First-principles data

At the DFT (PBEsol) level, LuSnSbO6 (P312) shows a volume per atom of 12.7 Å3/atom.
According to HSE06+D3, Ge2Te3 (P-31m, #162) (remark: without scattering by electrons) has a lattice thermal conductivity κ_a at 300 K (Boltzmann transport, HSE06 hybrid functional) of 2.13 W/(m K), a lattice thermal conductivity along the b axis at 300 K from the Boltzmann transport equation with HSE06 of 2.13 W/(m K), a HSE06 lattice thermal conductivity κ_lat in the c direction at 300 K from the phonon Boltzmann equation of 1.55 W/(m K), a largest principal value of the lattice thermal conductivity tensor at 300 K (HSE06, phonon BTE) of 2.13 W/(m K) and an isotopically pure mean κ_L at 300 K (HSE06, BTE) of 1.96 W/(m K).
At the r²SCANh level, chalcopyrite silver aluminum selenide shows a volume per atom of 24.6 Å3/atom. Experiment gives it a volume of 23.83 Å³/atom (diffraction).
At the r2SCAN meta-GGA level, Mg2CdZn2Te5 (C2, #5) shows a magnetic moment of 0.00 Bohr magnetons per atom.
At the Meep, on r²SCAN level, Fe2MoAl (Fm-3m, #225) (gap: HSE06, wavelength: 248, period: 100, width: 30, height: 300) shows an ER of the wire-grid polarizer (WGP) at 248 nm of 50.9 dB and a TM transmittance of the wire-grid polarizer at 248 nm of 28 %.
According to r²SCAN with the gap of HSE06, with independent particles, Na3MoO3F3 (R3, #146) has a film k at 532 nm of 0.00 and a n (film, λ = 532 nm) of 1.72.
At the r²SCAN+rVV10 level, Dy2GeCl2(0001) (R-3m, #166) (remark: 4f levels left out) shows an ionization potential (IP) of 4.41 eV.
At the r²SCAN+rVV10 level, CuAlSeS (I2_12_12_1, #24) shows a volume per atom of 19.7 Å3/atom.
According to DFT (PBEsol), HfBe2 (P6/mmm) (wavelength: 555, thickness: 200) has a minimum ħω_p over polarizations of 4.76 eV, an intermediate principal plasma energy normalized to the largest of 0.80, a R(555 nm) of 50 %, a LSPR quality factor −ε′/ε″ (λ = 555 nm) of 0.41, a lightness in CIE L*a*b* colour space of 76 and an a* (CIE 1976 L*a*b*) of 4.
According to r2SCAN meta-GGA, perovskite CaRhO3 has a TD-DFT optical penetration depth δ_p at λ = 30.4 nm of 9.8 nm, a TD-DFT optical penetration depth δ_p at λ = 58.4 nm of 7.7 nm, a TDDFT reflectance at 30.4 nm of 4.03 % and a TDDFT reflectance at 58.4 nm of 8.4 %.
According to strained cells' levels (r²SCAN, without spin-orbit coupling), Ca3Sn2O7 (Cmc2_1, #36) has a deformation potential constant for holes of 2.4 eV.
According to r2SCAN meta-GGA, K2HfO3 (P6_3/mcm, #193) has a modulus of elasticity in shear of 43 GPa and an E of 112 GPa.
At the r2SCAN meta-GGA level, WAl12 (Im-3, #204) shows a volume per atom of 16.5 Å3/atom.
According to r2SCAN meta-GGA, AgVS2(10-10) (P6_3/mmc, #194) has a specific surface energy of 0.82 J m⁻².
At the r2SCAN meta-GGA level, YRuB2 (Pnma) shows a modulus of elasticity in shear of 115 GPa and an E of 288 GPa.
At the r2SCAN meta-GGA level, KAu3Cd2(011) (Cmcm, #63) shows a specific surface energy of 0.60 J m⁻².
At the r2SCAN meta-GGA level, Zr4AlN2 (Cmcm) shows a density of 6.29 g/cc, a ΔE vs. competing phases of 53 meV per atom, an E_coh of 6.42 eV atom⁻¹ and an electronic density of states at the Fermi level N(E_F) of 0.37 per eV per atom.
At the r2SCAN meta-GGA level, HgCdO2(31-1) (C2/m, #12) shows a specific surface energy of 0.56 J m⁻².
At the HSE06+MBD-FI level, HfSeI (Pmmn, #59) (scheme: MBD-FI, parts: layers) shows a HSE06 exfoliation energy per unit area with many-body dispersion (MBD-FI) of 15.1 meV Å⁻².
According to r2SCAN meta-GGA, NbCu (Cmcm, #63) has a volume per atom of 14.8 Å3/atom.
At the Meep, on r²SCAN level, PrPd2Ga3 (P6/mmm) shows an ER of the wire-grid polarizer (WGP) at 365 nm of 24.8 dB and a TM transmittance of the wire-grid polarizer at 365 nm of 65 %.
According to r2SCAN meta-GGA, Nd2RuC4 (Ibam, #72) has a volume per atom of 15.0 Å3/atom.
At the r²SCAN+U level, Y6Cu11O24 (P-1, #2) (remark: the magnetic order is undecided) shows a maximum local moment m_max of 0.63 μB, a volume magnetization μ_0M of 0.03 T and an energy advantage of parallel spin alignment over the best alternative arrangement of -1 meV per magnetic atom.
According to r2SCAN meta-GGA, Ba4Sr2Lu3Bi3O18 (Cm, #8) has a density of 7.88 g/cc, a ΔE vs. competing phases of 11 meV per atom and an E_coh of 5.42 eV atom⁻¹.